Calculated properties

Within r2SCAN+U, CoO (space group F-43m) is found to have a maximum atomic magnetic moment μ_max of 2.44 μB, a saturation magnetisation μ_0M_s of 0.00 T and an energy of the lowest non-ferromagnetic order relative to the ferromagnetic state of -82 meV per magnetic atom. Experimentally, CoO (NaCl type, Fm-3m) has an ordered moment of 3.8 μB (for Co, extrapolated to 0 K).
alpha-Cl4Mo was studied in r2SCAN+U+rVV10, where its formation enthalpy equals -1.0 eV atom⁻¹. Experimentally, Cl4Mo (C2/m) has a formation enthalpy of -504.2 kJ/mol (monoclinic, 298 K).
Within r2SCAN+rVV10, Mg2S3Zn (space group P-3m1) is found to have a formation enthalpy of -1.4 eV atom⁻¹.
Within r2SCAN, As2Co (space group P2_1/c) is found to have a V/N of 15 Å3/atom. When it is measured, the volume is 15.42 Å³/atom (diffraction).
Within PBEsol, Co2BeSi (space group Fm-3m) is found to have a direction-averaged CLTE (PBEsol, full QHA, T = 300 K) of 9.1 10⁻⁶/K and an absolute ratio of negative- to positive-Grüneisen mode contributions to thermal expansion at 300 K (PBEsol) of 0.0 %.
AgSTe (space group Cc) was studied in r2SCAN, where its calculated band gap Eg equals 1.1 eV.
Within rev-vdW-DF2, I (space group Cmcm) is found to have a magnetic moment of 0.0 Bohr magnetons per atom.
Mn6P2Se3 (space group R3m) was studied in r2SCAN+rVV10, where its V/N equals 20 Å3/atom.
Within r2SCAN, PdSb2Y (space group P4/nmm) (spin polarisation off) is found to have a modulus of rigidity of 30 GPa and a Young's modulus of elasticity of 79 GPa.
F6FeOSb (space group Cc) was studied in r2SCAN+U, where its V/N equals 15 Å3/atom.
Within r2SCAN, Ca2IrAu (space group Fm-3m) is found to have a ρ_calc of 9.19 g cm⁻³, an E_hull (compound itself excluded from the hull) of 174 meV/atom, a cohesion energy of 4.18 eV atom⁻¹ and a total DOS at the Fermi energy of 0.13 per eV per atom.
Within HSE06, Cs2RbYF6 (space group C2/c) is found to have a calculated band gap Eg of 8.2 eV.
Within the Wannier-Mott model (on r2SCAN's masses and permittivity), Mg2IrH5 (space group Cmcm) is found to have a calculated exciton binding energy Eb accounted for in the optical band gap of 0.13 eV.
Within r2SCAN, zinc-blende MgS is found to have a modulus of rigidity of 21.2 GPa and a Young's modulus of elasticity of 57 GPa.
Within r2SCAN, BaMnP2Ru (space group Cmme) is found to have a maximum atomic magnetic moment μ_max of 3.31 μB, a saturation magnetisation μ_0M_s of 0.00 T, a magnitude of the spin polarisation of the Fermi-level density of states of 0.0 % and an energy of the lowest non-ferromagnetic order relative to the ferromagnetic state of -102 meV per magnetic atom.
Within r2SCAN, Ba2PrNbO6 (space group R-3) (remark: 4f moments left out) is found to have a magnetic moment of 0.0 Bohr magnetons per atom.
CrInTe4Zn2 (space group P-3m1) was studied in r2SCAN+rVV10, where its formation enthalpy equals -0.4 eV atom⁻¹.
orthorhombic BaCO3 (space group Pnma) was studied in HSE06, where its magnetic moment equals 0.0 Bohr magnetons per atom.
Within PBEsol, NaO2Sc (space group Fd-3m) is found to have a direction-averaged CLTE (PBEsol, full QHA, T = 300 K) of 14.4 10⁻⁶/K and a fraction of the positive thermal expansion canceled by negative-Grüneisen modes at 300 K (PBEsol) of 0.0 %.
CsNi3In5 (space group P6/mmm) was studied in r2SCAN, where its magnetic moment equals 0.0 Bohr magnetons per atom.
Rb3FeO3 (space group P21/m) was studied in r2SCAN, where its ρ_calc equals 3.73 g cm⁻³, its E_hull (compound itself excluded from the hull) equals 63 meV/atom and its cohesion energy equals 3.71 eV atom⁻¹.
Within r2SCAN, ScW4B5 (space group Cmcm) is found to have a modulus of rigidity of 205 GPa and a Young's modulus of elasticity of 503 GPa.
tetragonal CoH5Mg2 was studied in PBE, where its calculated Eg^dir equals 1.26 eV.
Within r2SCAN+rVV10, Te2W (space group C2/m) is found to have a ρ_calc of 9.21 g cm⁻³, a cohesion energy of 4.58 eV atom⁻¹ and a total DOS at the Fermi energy of 0.15 per eV per atom. As measured, Te2W (orthorhombic, Pmn21) has a density of 9.49 g/cm³.